Simulation summary

Within r²SCAN0, BaVO3Br (Pnma) is found to have a calculated band gap E_g of 4.7 eV.
Within r²SCAN+U+rVV10, CrH3F6 (#148) is found to have a calculated band gap E_g of 4.2 eV.
Within HSE, Cs4Mg3Cd3Te8 (I222) is found to have a calculated band gap E_g of 2.9 eV.
Al4SiC4 (#121) was studied in HSE06 with spin-orbit coupling, where its calculated band gap E_g equals 2.1 eV. In the lab, Al4SiC4 (hexagonal, P63mc) shows a band gap of 2.4 eV (single crystal, UV-Vis-NIR transmittance).
Within HSE, tetragonal Ru2Ge3 is found to have a calculated band gap E_g of 0.8 eV. Measurements on it find a band gap of 0.34 eV (tetragonal high-temperature phase, high-temperature phase, gap derived from resistivity, resistivity vs temperature).
the zirconium aluminum carbide Zr3Al4C6 (#166) was studied in HSE, where its calculated band gap E_g equals 0.0 eV.
Within r²SCANh, the yttrium manganese gallium oxide Y16MnGa15O48 (#6) is found to have a calculated band gap E_g of 3.4 eV.
Within HSE, NH4GeCl3 (#33) is found to have a calculated band gap E_g of 3.9 eV.